optB88-vdW predicts that SnPb3F4Br4 in Cm (+1.6% uniaxial strain along [010], other dimensions held) (remark: doubtful: the cells may differ in a second way, such as a distortion that only some of them made, so their differences needn't come from the stated change) has a calculated smallest direct gap of 2.885 eV. Experiment gives unstrained Ba2LaBiO6 (monoclinic double perovskite, C2/m) an optical gap of 1.77 eV (powder, diffuse reflectance). DFT-HSE06 gives Ba2LaBiO6 in C2/m (-4.5% uniaxial strain along [010]) a calculated smallest direct gap of 3.911 eV, an energy relative to the unstrained cell of 15.34 meV/atom and a uniaxial stress, positive in tension of -6.502 GPa. Measurements on MgZnO2 (alloy, P63mc) find a band gap of 4.5 eV (film). DFT-HSE06 predicts that MgZnO2 in P4/nmm (at 2 GPa) has a calculated smallest direct gap of 4.742 eV. DD-RSH-CAM predicts that BeCdGeS3O in P1 (-1% biaxial strain in the (010) plane) has a calculated smallest direct gap of 3.725 eV. B1WC gives Ba3Zr2PbO9 in P-3m1 (-1.5% biaxial strain in the (0001) plane) a calculated smallest direct gap of 4.757 eV. CAM-B3LYP gives RbNa2As in R-3m a calculated smallest direct gap of 2.804 eV. PBE0-1/3 gives Hg3STe2 in P6_3mc a calculated smallest direct gap of 0.603 eV. revM06 predicts that Mg2Zn3Se5 in R3m (on the lattice of Mg2Zn3S5) has a calculated smallest direct gap of 5.019 eV. evGW0@PBEsol gives NaBrF2 in P6_3/mmc (at 12 GPa) a calculated smallest direct gap of 4.459 eV. DFT-PBEsol gives Y2Se2Te in Immm (on the lattice of Sc2Se2Te) (remark: doubtful: the gap is so narrow that the bands may be crossed or inverted) a calculated smallest direct gap of 0.981 eV. When Cd0.5Ca0.5O (alloy, Fm-3m) is measured, the optical gap is 2.83 eV. PBEsol0+SOC gives CaCdO2 in P3121 a calculated smallest direct gap of 3.694 eV, a shear modulus (Hill average) of 23.34 GPa, a Young's modulus (Hill average) of 65.01 GPa, an elastic constant C11 of 149.8 GPa, an elastic constant C12 of 107.4 GPa and an elastic constant C13 of 67.15 GPa. r2SCAN+SOC gives CsAgSe in P4/nmm a calculated smallest direct gap of 1.148 eV. DFT-PBEsol gives zirconium germanate (ZrGeO4) in Cmmm a calculated smallest direct gap of 1.345 eV. DFT (LDA) gives CdHg3O4 in Pm (-1% biaxial strain in the (010) plane) a calculated smallest direct gap of 0.960 eV. AM05 gives MgAg2SnS4 in P-42m a calculated smallest direct gap of 0.456 eV. In experiments on unstrained CeO2 (cubic fluorite, Fm-3m), the smallest direct gap is 3.27 eV (powder, UV-vis absorption). M05 gives ceria (cerium dioxide) in Fm-3m (-1.5% uniaxial strain along [001]) a calculated smallest direct gap of 4.557 eV.